DFT results

HSE06 hybrid DFT run on tetragonal TaCuAl₆ (P4/mmm) finished: N(E) within ~0.4 eV of E_F = 0.421 states/eV per atom
vdW-DF3-opt1 run on hexagonal NbW₃CN₃ (P-6m2) finished: N(E) within ~0.4 eV of E_F = 0.354 states/eV per atom
r2SCAN+rVV10 run on double perovskite Ca₂CoTeO₆ (0 1 0) surface, 5.6 Å thick finished: VBM depth below vacuum = 5.59 eV
rVV10 run on monoclinic AsSe₂ (C2/m), two-dimensional (2D) nanosheet, 3 layers thick finished: electron affinity = 4.32 eV
r2SCAN meta-GGA run on SrP3 (C2/m) finished: E_form = -0.78 eV/atom
HSE06+D3 run on trigonal boron monoselenide (P-3m1), two-dimensional (2D) nanosheet, 1L finished: avg. NN distance r_NN = 1.882 Å, thickness t measured between outermost atomic centres = 3.511 Å, cell parameter a = 3.235 Å
MACE-MPA-0 (machine-learned potential) run on tetragonal SrMg₆Al₂ (P4/mmm), K atom occupying a Sr lattice site, on 1 of 4 sublattice sites finished: energy of substitution = 1.43 eV
EAM (force field) run on hexagonal CoPdNi₂ (P-6m2) finished: bulk modulus B_0 = 152 GPa
r2SCAN meta-GGA run on monoclinic InAl₄As₂Sb₃ (Cm) finished: E_form = -0.36 eV/atom
r2SCAN meta-GGA run on stannite copper cadmium germanium selenide (I-42m), Au atom occupying a Cd lattice site, on 1 of 5 sublattice sites finished: cell parameter a = 5.766 Å, length of lattice vector c = 11.04 Å, ⟨d_NN⟩ (dopant site, 4-fold coordination) = 2.591 Å, volume change per atom = -0.656 %
EAM (force field) run on rhombohedral PtAu₃ (R-3m) finished: average volume per atom = 17.6 A^3/atom
r2SCAN meta-GGA run on Li3Ba2NbN4 (C2/c) finished: hole effective mass m_h* harmonically averaged over directions = 1.876 m_0
r2SCAN meta-GGA run on cubic FrCrN₂ (Fd-3m), Mo atom occupying a Cr lattice site, on 1 of 8 sublattice sites finished: cell parameter a = 8.280 Å, ⟨d_NN⟩ (dopant site, 4-fold coordination) = 1.873 Å, volume change per atom = 2.253 %
r2SCAN meta-GGA run on B8 magnesium telluride, Ge atom occupying a Mg lattice site, on 1 of 24 sublattice sites finished: calculated width of the largest electronic gap close to E_F = 1.601 eV, calculated HOMO-LUMO gap = 1.601 eV [lab value: undoped MgTe (F-43m): band gap = 3.6 eV]
AM05 run on monoclinic La₂TaNbO₈ (C2), neutral Ta self-interstitial, calculated in a cell of 24 atoms finished: total spin moment per cell = 1 μB, largest atomic spin magnetic moment = 0.267 μB
r2SCAN+SOC run on tetragonal La₅Zn₃ (P4/mmm), Ga atom occupying a Zn lattice site (site 1 of 2), on 1 of 12 sublattice sites finished: N(E) within ~0.4 eV of E_F = 1.004 states/eV per atom